Simulation summary

[HSE06] Mg6 O8 Ti1 (Fm-3m, #225), [001] axis strained uniaxially by +2% (remark: without LO-TO splitting): highest optical phonon frequency at Γ = 682 cm-1
[SevenNet-0 (machine-learned potential)] Ca2 O2 Se2 Zr1 (I4/mmm, #139) (remark: without LO-TO splitting): highest optical phonon frequency at Γ = 445 cm-1
[PBEsol] Fe7 Pt1 (Pmmm, #47) (remark: without LO-TO splitting): highest optical phonon frequency at Γ = 310 cm-1
[PBEsol] As2 Ga1 In1 (P3m1, #156), constrained to the InGaP2 lattice (remark: without LO-TO splitting): highest optical phonon frequency at Γ = 286 cm-1
[PET-OMAD-S+D3(BJ) (machine-learned potential)] C1 S2 (Cmce, #64), under 4 GPa pressure (remark: without LO-TO splitting): highest optical phonon frequency at Γ = 1556 cm-1; vs experiment: C1 S2 (Cmce) at ambient pressure: highest zone-centre phonon = 1530 cm⁻¹ (ATR infrared)
[PET-OMat-S (machine-learned potential)] Ir1 Mn4 Rh1 Si2 (P-4m2, #115) (remark: without LO-TO splitting): highest optical phonon frequency at Γ = 354 cm-1
[r2SCAN] vacancy-ordered double perovskite Rb2PtCl6, (001) biaxial strain, ε∥ = +1%, ε⊥ = 0 (remark: without LO-TO splitting): highest optical phonon frequency at Γ = 336 cm-1
[SevenNet-0 (machine-learned potential)] Ba3 Y1 Zn4 (P4/mmm, #123) (remark: without LO-TO splitting): highest optical phonon frequency at Γ = 115 cm-1